DFT results

SCAN+rVV10 predicts that GaBN2 (P-4m2) (+2% strain applied along the [110] axis) has a volume of 8.4 Å³/atom. r2SCAN predicts that beta1-potassium hexafluorouranate(IV) has a volume of 15.3 Å³/atom. As measured, it has a volume of 15.49 Å³/atom (diffraction). PET-OMat-S (machine-learned potential) gives tungsten indium oxide (WInO4) (P-3m1) a volume of 19.4 Å³/atom. r2SCAN predicts that Pb2MgSSe2 (I4mm) has a volume of 26.0 Å³/atom. r2SCAN predicts that intermetallic MnNiCu5 (Cm) (remark: not the ground state) has a volume of 11.7 Å³/atom. PBEsol predicts that Mg2TaN3 (C2/c) (-1.5% uniaxial strain along [010]) has a volume of 12.1 Å³/atom. HSE06+D3(BJ) gives NbS2 (niobium disulfide) (P6_3/mmc) (-2% strain applied along the [11-20] axis) a volume of 17.4 Å³/atom. PBEsol predicts that TiMoGe2Si2 (F222) has a volume of 14.3 Å³/atom. rVV10 predicts that C10H12O8 (P-1) (at p = 4 GPa) (remark: doubtful: the cell isn't fully relaxed) has a volume of 8.1 Å³/atom. When C10H12O8 (P-1) at ambient pressure is measured, the volume is 9.75 Å³/atom (110 K, diffraction). r2SCAN gives YPd5Al2 (I4/mmm) a volume of 15.7 Å³/atom. r2SCAN+D3(BJ) gives Al4ScB3N8 (P3m1) a volume of 8.0 Å³/atom. MACE-MPA-0 (machine-learned potential) predicts that perovskite AlTi3N (+3.6% strain applied along the [001] axis) has a volume of 14.3 Å³/atom.